First-principles data

tetragonal ordered Cd0.5Hg0.5Br2 in P-4m2, No. 115, +2% (001) biaxial strain
functional: HSE06
theoretical smallest direct gap: 2.583 eV

GeSnO3 in Amm2
functional: r2SCAN
theoretical smallest direct gap: 2.733 eV

cubic Na2Cd3Te4 in P-43m, No. 215
functional: revPBE
theoretical smallest direct gap: 0.886 eV

rhombohedral CsAuC2N2 in R-3, No. 148
functional: r2SCAN
theoretical smallest direct gap: 3.749 eV

tetragonal ZrSi4GeN8 in I-4, No. 82, -0.8% (001) biaxial strain
functional: PBE
theoretical smallest direct gap: 2.377 eV

hexagonal GeSi5 in P-6m2, No. 187
functional: r2SCAN
theoretical smallest direct gap: 1.155 eV

ReSSe in P-1, -1% biaxial strain in the (001) plane
functional: HSE06@PBE
theoretical smallest direct gap: 1.821 eV
measured: unstrained ReSSe (alloy, P-1): optical gap = 1.39 eV (exciton peak in optical absorption)

rock-salt LiCl in Fm-3m, -2% uniaxial strain along [111]
functional: PBE
theoretical smallest direct gap: 6.173 eV
measured: unstrained LiCl (Fm-3m): band gap = 9.5 eV (approximate, exciton absorption not clearly separated, optical absorption)

ZrSiO4 in I41/amd, +1.5% uniaxial strain along [001], other dimensions held
functional: PBE0@PBE
theoretical smallest direct gap: 7.920 eV

B1 KCl, pressure: 1 GPa
functional: GW (G0W0 from LDA)
theoretical smallest direct gap: 8.260 eV
measured: KCl (Fm-3m) at ambient pressure: band gap = 8.7 eV

tetragonal ZrWO5 in I4mm, No. 107
functional: RPBE
theoretical smallest direct gap: 1.526 eV

monoclinic Sc5InN6 in C2/m, No. 12
functional: PBEsol
theoretical smallest direct gap: 1.163 eV

GaAlSe3 in C2/m
functional: vdW-DF-C09
remark: doubtful: the gap is so narrow that the bands may be crossed or inverted
theoretical smallest direct gap: 0.102 eV

tetragonal ordered Ge0.125Si0.875 in I-42m, No. 121
functional: HSE06@PBE
theoretical smallest direct gap: 1.260 eV

cubic Bi2O3 in Fd-3m, No. 227, -0.5% (111) biaxial strain
functional: HSE06@PBE
theoretical smallest direct gap: 4.018 eV
measured: unstrained Bi2O3 (β, tetragonal, P-421c): band gap = 2.58 eV

orthorhombic AlOCl in Pmmn, No. 59, [100] axis strained by +2%, remaining dimensions unchanged
functional: PBE+D3(BJ)
theoretical smallest direct gap: 5.840 eV

PbSc2ZrO6 in R32, at 16 GPa
functional: r2SCAN
theoretical smallest direct gap: 2.465 eV

rhombohedral Ga2O3 in R-3c, No. 167, lattice fixed to that of Al2O3
functional: HSE06
theoretical smallest direct gap: 6.061 eV
measured: unstrained Ga2O3 (α (corundum), R-3c): smallest direct gap = 5.3 eV

trigonal Ga5AlN6 in P31m, No. 157
functional: HSE03
theoretical smallest direct gap: 3.136 eV

monoclinic Y2HfZrO7 in Cm, No. 8
functional: PBEsol
theoretical smallest direct gap: 4.485 eV

Li2ZrSeO6 in R3
functional: PBEsol
theoretical smallest direct gap: 2.643 eV

β-Si3N4 in P63/m, No. 176
functional: PBE
theoretical smallest direct gap: 4.446 eV
measured: Si3N4 (c (cubic), Fd-3m): band gap = 4.8 eV

2H-AuAlO2 in P63/mmc
functional: PBE
theoretical smallest direct gap: 1.920 eV

monoclinic ordered Cd0.25Hg0.25Zn0.5S in Cm, No. 8, pressure: 6 GPa
functional: PBE0@PBE
theoretical smallest direct gap: 2.718 eV